Calculated properties

[r2SCAN] ScAuAs2 (scandium gold arsenide) (P4/nmm, No. 129): states at Fermi level with spin-orbit coupling = 0.32 per eV per atom
[r²SCAN+rVV10] C6H7N3 (P21/c): electron mass (normal to the ab plane) = 0.89 m_e, electron mass (along a) = 5.1 m_e
[r²SCAN+rVV10] InPu2Cl6 (P-31m): energy of formation = -2.08 eV/atom
[r2SCAN] intermetallic Sr2PdAu3Sn4 (P-4m2, No. 115): permittivity at 633 nm (ε1) = -5.8, permittivity at 633 nm (ε2) = 10
[r²SCAN+rVV10] USbS4 (P2/m): net moment = 0.00 μB/atom
[r²SCAN+rVV10] LiTl3Cl6 (lithium thallium chloride) (P2_1/c, No. 14): electron mass (at 11° from the normal to the ab plane) = 0.94 m_e, electron mass (along b) = 0.96 m_e, electron mass (at 11° from a) = 1.2 m_e
[r2SCAN] Sc2HfZr3N6 (scandium hafnium zirconium nitride) (C2/m, No. 12): states at the Fermi level per eV per atom of its element (Sc 3d) = 0.26, states at the Fermi level per eV per atom of its element (Hf 5d) = 0.32, states at the Fermi level per eV per atom of its element (Zr 4d) = 0.55, states at the Fermi level per eV per atom of its element (N 2p) = 0.094
[r2SCAN] BaAg2InSn (Imm2): electrons per atom (filled shells, In 5p) = 2.5, band centre from the Fermi level (filled shells, In 5p) = -2.60 eV, electrons per atom (filled shells, Sn 5s) = 1.5, band centre from the Fermi level (filled shells, Sn 5s) = -7.41 eV, electrons per atom (filled shells, Sn 5p) = 3.4, band centre from the Fermi level (filled shells, Sn 5p) = -2.39 eV
[r²SCAN+U shifted to the HSE06 gap] alpha-Fe2O3: onset of direct absorption at 1 per μm = 3.44 eV, calculated onset above band gap = 0.02 eV, onset of direct absorption at 10 per μm = 3.57 eV, direct absorption at 589 nm = 0.00 per μm, efficiency of an ideal solar cell 0.5 μm thick by direct absorption = 1.5 %
[r2SCAN] P5SY6 (C2/m, No. 12): elastic constant (C46) = 18.5 GPa
[r²SCAN+rVV10] P2Se6Ti (Fdd2, No. 43): elastic constant (C11) = 18.6 GPa, elastic constant (C12) = 7.8 GPa, elastic constant (C13) = 2.1 GPa, elastic constant (C22) = 19.5 GPa, elastic constant (C23) = 11.1 GPa, elastic constant (C33) = 45.8 GPa
[r²SCAN+rVV10] HHgI (C2, No. 5): quadrupole coupling size (I) = 329 MHz, highest NQR line (I) = 91.9 MHz
[r2SCAN] intermetallic Rh2TaSn (I4/mmm, No. 139): field gradient Vzz (Rh) = -0.59 ×10²¹ V/m², field gradient's asymmetry (Rh) = 0.00, field gradient Vzz (Ta) = 1.90 ×10²¹ V/m², field gradient's asymmetry (Ta) = 0.00, quadrupole coupling size (Ta) = 146 MHz, highest NQR line (Ta) = 31.3 MHz
[r2SCAN] intermetallic Y2AgAl (P4/mmm, No. 123): volume = 23.8 Å³/atom
[r2SCAN] intermetallic Pd4PtAu4 (I4/mmm, No. 139): shear modulus = 46.6 GPa, Young's modulus = 129 GPa, Poisson ratio = 0.38, density = 16.2 g/cm³, hydrostatic bulk modulus = 180 GPa, universal anisotropy index = 0.84
[r2SCAN] C2Hf4NZn (R-3m, No. 166): unscreened plasma energy of free electrons = 3.13 eV, least unscreened plasma energy over polarisations = 2.55 eV, lowest plasmon = 17.46 eV, sunlight absorbed by an opaque piece = 50 %, daylight through a 10 nm film = 29 %, width of hyperbolic range = 0.00 eV
[r2SCAN] Sr2TiRuO6 (strontium titanium ruthenium oxide) (P4/mmm, No. 123): elastic constant (C11) = 379 GPa, elastic constant (C12) = 98.9 GPa, elastic constant (C13) = 103 GPa, elastic constant (C33) = 360 GPa, elastic constant (C44) = 94.4 GPa, elastic constant (C66) = 99.4 GPa
[r2SCAN] Rb4PaO5 (rubidium protactinium oxide) (I4, No. 79): log moment slope with log volume = 0.03, hydrostatic bulk modulus = 23.6 GPa
[r²SCAN+rVV10] PON9 (P21/c): hole mass (at 4° from the normal to the bc plane) = 7.5 m_e, hole mass (along b) = 8.1 m_e, hole mass (at 4° from c) = 23 m_e
[r²SCAN+rVV10] AtMoS (F-43m, No. 216): volume = 24.8 Å³/atom
[r2SCAN] intermetallic MgMnPt2 (Cmmm, No. 65): states at Fermi level with spin-orbit coupling = 0.25 per eV per atom, cohesive energy with spin-orbit coupling = 4.59 eV/atom
[r2SCAN] BPPt6Sr2 (R-3m, No. 166): reflectance (450 nm) = 51 %, reflectance (550 nm) = 52 %, reflectance (633 nm) = 57 %, reflectance (650 nm) = 57 %
[r2SCAN] Zr3IrAl3Si2 (zirconium iridium aluminum silicide) (P-62m, No. 189): mean Bader basin volume (Zr) = 14.7 Å³, mean Bader basin volume (Ir) = 33.5 Å³, mean Bader basin volume (Al) = 7.6 Å³, mean Bader basin volume (Si) = 25.9 Å³
[r²SCAN+U+rVV10] Cs2AgMoCl6 (cesium silver molybdenum chloride) (R-3m, No. 166): calculated least direct gap = 3.00 eV
[r2SCAN] Al3Na4O12Si3 (P-43n, No. 218): field gradient Vzz (Na) = 0.53 ×10²¹ V/m², field gradient's asymmetry (Na) = 0.00, quadrupole coupling size (Na) = 1.34 MHz, highest NQR line (Na) = 0.669 MHz, field gradient Vzz (Al) = -0.32 ×10²¹ V/m², field gradient's asymmetry (Al) = 0.00
[r²SCAN+rVV10] TlSe-type GaInTe2 (I4/mcm, No. 140): plasma frequency = 0.58 eV, rms Fermi velocity = 2.76 ×10⁵ m/s, resistivity times mean free path = 430 ×10⁻¹⁶ Ω m², lowest plasma frequency = 0.39 eV, highest plasma frequency = 0.66 eV, resistivity times mean free path along best axis = 336 ×10⁻¹⁶ Ω m²
[HSE06] C2H8MnN10 (P2_1, No. 4): calculated least direct gap = 4.29 eV
[r²SCAN+U+rVV10] Rb3Mo2Cl9 (rubidium molybdenum chloride) (P6_3/mmc, No. 194): volume = 27.2 Å³/atom; vs experiment: volume 27.00 Å³/atom (diffraction)
[HSE06] Rb2MgHg3F12 (rubidium magnesium mercury fluoride) (R-3m, No. 166): calculated band gap = 0.00 eV
[r2SCAN] intermetallic Y2HfCo (Pnma, No. 62): interband ε2 (0.5 eV) = 65, interband ε2 (0.75 eV) = 37, interband ε2 (1 eV) = 35, interband ε2 (1.25 eV) = 28, interband ε2 (1.5 eV) = 25, interband ε2 (2 eV) = 19
[r²SCAN+rVV10] Mn5Te8 (C2/m): states at the Fermi level = 0.37 per eV per atom
[r2SCAN] Ca7Ge2NbN9 (P21/m): shear modulus = 60.2 GPa, Young's modulus = 150 GPa, Poisson ratio = 0.25, density = 3.87 g/cm³, hydrostatic bulk modulus = 98.2 GPa, universal anisotropy index = 0.38